DFT results

At the DFT-r2SCAN level, the barium zinc germanide BaZnGe (P6₃/mmc) shows a volume of 27.6 Å³ per atom. In the lab, BaZnGe (P63/mmc) shows a volume of 27.68 Å³/atom (diffraction).
At the MACE-MPA-0 (machine-learned potential) level, the Mg-Y-Ir-Au compound Mg₃Y₃Ir₂Au (P6̄2m) shows a volume of 21.3 Å³ per atom.
According to DFT-PBEsol, the Ta-Nb compound TaNb₆ (I4/mmm) has a volume of 17.5 Å³ per atom.
At the DFT-r2SCAN level, lonsdaleite germanium shows a volume of 22.8 Å³ per atom. Measurements on Ge (Fd-3m) find a volume of 22.63 Å³/atom (298 K, diffraction).
According to HSEsol, MgZnSSe (Pm) has a volume of 22.3 Å³ per atom.
At the DFT-HSE06 level, Th₂N₂Se (P3̄m1) shows a volume of 20.1 Å³ per atom.
At the OFR2 level, the Ru-Pb compound RuPb₂ (I4/mcm) shows a volume of 21.4 Å³ per atom.
At the PET-OMat-S+D3(BJ) (machine-learned potential) level, HgTe (mercuric telluride) (Cm) shows a volume of 35.2 Å³ per atom. As measured, HgTe (F-43m) has a volume of 34.01 Å³/atom (diffraction).